Calculated properties

Q: What does r2SCAN give for Be2YEu2Si4 (space group Cmmm)?
A: The bulk modulus is 82 GPa.

Q: What does r2SCAN give for W6LiGe (space group Pm-3)?
A: The bulk modulus is 258 GPa.

Task: estimate the r2SCAN result for TaScN2 (space group P6_3/mmc).
Answer: bulk modulus 293 GPa

Q: What does r2SCAN give for TaCoPb2O6 (space group Fm-3m)?
A: The bulk modulus is 195 GPa.

Task: estimate the r2SCAN result for NiRb2F6 (space group P-3m1).
Answer: bulk modulus 29 GPa

Task: estimate the r2SCAN result for NiAs-type PdTe.
Answer: bulk modulus 105 GPa

Q: What does r2SCAN give for VB3C (space group Pmn21) (no spin)?
A: The bulk modulus is 295 GPa.

Q: What does PBE give for MnCr5As2 (space group P-4m2) (ISPIN = 1)?
A: The bulk modulus is 236 GPa.

Q: What does r2SCAN give for AlNa3H6 (space group P2_1/c)?
A: The bulk modulus is 33 GPa.

Q: What does r2SCAN give for La4LuS4Cl (space group I4/m)?
A: The bulk modulus is 81 GPa.

Q: What does r²SCAN+rVV10 give for PbEuSr2O (space group P4/mmm)?
A: The bulk modulus is 51 GPa.

Task: estimate the r2SCAN result for TiLi2SiO5 (space group P1).
Answer: bulk modulus 91 GPa

Task: estimate the r²SCAN+rVV10 result for Pb2TlRbF6 (space group Pmc2_1).
Answer: bulk modulus 25 GPa

Task: estimate the r2SCAN result for HfP2 (space group Pnma).
Answer: bulk modulus 137 GPa

Q: What does r2SCAN give for Th3O4NH (space group I-4m2)?
A: The bulk modulus is 175 GPa.

Q: What does r2SCAN give for Rh3TaH (space group Pm-3m)?
A: The bulk modulus is 282 GPa.

Q: What does r2SCAN give for AlBaBO4 (space group R3c)?
A: The bulk modulus is 106 GPa.

Task: estimate the r2SCAN result for PtCrSb (space group P2_13) (ISPIN = 1).
Answer: bulk modulus 150 GPa

Task: estimate the PBE result for AgO (space group Pm-3m).
Answer: bulk modulus 115 GPa

Q: What does r2SCAN give for LuLi3Sb2 (space group P-3m1)?
A: The bulk modulus is 48 GPa.

Q: What does PBE give for Mn2PrSiC (space group Cmcm)?
A: The bulk modulus is 138 GPa.

Q: What does PBE give for RuP3 (space group Im-3)?
A: The bulk modulus is 152 GPa.

Q: What does r2SCAN give for delafossite AlCuO2 (space group R-3m)?
A: The bulk modulus is 188 GPa.
In experiments on it, the bulk modulus is 200 GPa (high-pressure X-ray diffraction).

Task: estimate the r2SCAN result for RbHP2O6 (space group Cc).
Answer: bulk modulus 196 GPa